crystal; space group; system; functional; remark; result; experiment
VTa3O10; Amm2; N_O (site 2 of 6), 5% N substitution; PBEsol; -; "net μ_spin per cell 1.001 Bohr magnetons; largest local magnetic moment (spin contribution) 0.447 Bohr magnetons"; -
δ-Ni2Al3(10-10) slab; -; slab thickness = 7.0 Å; PBE; -; "nearest-neighbor distance averaged over all atoms 2.381 Å; distance between the top and bottom atomic planes of the slab 5.602 Å; shortest interatomic distance 2.326 Å"; -
ordered In0.25Ga0.75Te0.5Se0.5; P3m1; neutral Ga_Se (site 2 of 2), 32-atom supercell; PBE+D3(BJ); doubtful: the moment doesn't fit the electron count, so bands are partly filled on this k-mesh; "net μ_spin per cell 0.556 Bohr magnetons; largest local magnetic moment (spin contribution) 0.071 Bohr magnetons"; -
ordered Sn0.25Ge0.75S0.25Se0.75; R3m; neutral Vac_Ge (next to 3 S and 3 Se), relative to the pure elements, supercell of 32 atoms; SevenNet-l3i5 (machine-learned potential); -; E_f 0.22 eV; -
BiScSb2Te6; Cm; -; PET-OMAD-S+D3(BJ) (machine-learned potential); -; wavenumber of the lowest-lying optical phonon at the Brillouin zone centre (negative if imaginary) 39.50 cm^-1; -
Al4CuAu; I422; -; EAM (force field); -; "elastic stiffness coefficient c11 78.61 GPa; elastic stiffness coefficient c12 89.15 GPa; elastic stiffness coefficient c13 65.80 GPa; elastic stiffness coefficient c33 98.30 GPa; elastic stiffness coefficient c44 -18.06 GPa"; -
ordered PtS0.5SeTe0.5; Pm; -; optB88-vdW; doubtful: it relaxed to a cell whose proportions differ from the given one's by over 8%; "N(E) within ~0.4 eV of EF 0.258 states/eV per atom; G_VRH 29.92 GPa; Young's modulus E in the Hill approximation 74.85 GPa"; -
W3MoS4Te4; Pm; As substituting for S (site 2 of 4), 1 in 8; PET-OMat-S (machine-learned potential); doubtful: it includes the strain energy of another functional's geometry; energy of substitution 1.58 eV; -
ordered Sc0.6Al0.2Ga0.2N; Cmcm; -; PET-OMAD-S (machine-learned potential); -; V/N 10.4 Å³/atom; -
ordered Sn0.25Si0.75C; P-43m; Ga_Sn, substitution level 1/8; PBE+D3(BJ); -; largest local magnetic moment (spin contribution) 0.080 Bohr magnetons; -
AgTlSe; Pnma; (010) surface, 4.6 Å film; PBE0@PBE; -; ionization energy 4.89 eV; -
ordered GeS0.25Se0.75; Pmc2_1; -; HSE06@PBE; -; computed VBM–CBM gap 1.24 eV; GeS0.25Se0.75 (alloy, Pnma): band gap 1.27 eV (nanostructure, diffuse reflectance)
Ag2O; -; (111)-cut slab, roughly 8 Å in thickness, outermost O sites occupied by Se; revPBE; -; ionization energy 5.24 eV; -
KHS(0 1 0) slab; P2_1/m; slab thickness = 4.9 Å; PBE; -; EA 1.83 eV; -
Co2Fe3(0001) slab; R-3m; slab thickness = 4.1 Å; r2SCAN; -; largest local magnetic moment (spin contribution) 2.881 Bohr magnetons; -
NbH; I4/mmm; Ta_Nb, substitution level 1/16; r2SCAN; doubtful: the cells may differ in a second way, such as a distortion that only some of them made, so their differences needn't come from the stated change; N(E) within ~0.4 eV of EF 0.385 states/eV per atom; -